When HfFeBC (P4/nmm) is calculated with MS2 (remark: not the ground state; doubtful: it includes the strain energy of another functional's geometry), the heat of formation is -0.5 eV atom⁻¹.

When CrMn₂Pt (Fm3̄m) is calculated with LDA (remark: doubtful), the heat of formation is 0.1 eV atom⁻¹.

We ran GGA-PBEsol on WRhCoCu (F4̄3m) and found that its heat of formation is 0.1 eV atom⁻¹.

We ran r²SCAN on Sn₃Se₂Te (P2/m) and found that its heat of formation is -0.3 eV atom⁻¹.

We ran rev-vdW-DF2 on ordered GaSe₀.₅S₀.₅ (P6̄m2) and found that its heat of formation is -0.6 eV atom⁻¹.

When Hf₃Ta₂Co₂ (C2/m) is calculated with GGA-PBEsol, the heat of formation is -0.2 eV atom⁻¹.

When Al₃In₃P₂Bi₃Sb (Pmm2) is calculated with GGA-PBEsol, the heat of formation is 0.0 eV atom⁻¹.

We ran LDA on IrGe (P63mc) and found that its heat of formation is 0.3 eV atom⁻¹. Experiment gives IrGe (Pnma) a formation enthalpy of -66.21 kJ/mol (direct synthesis calorimetry).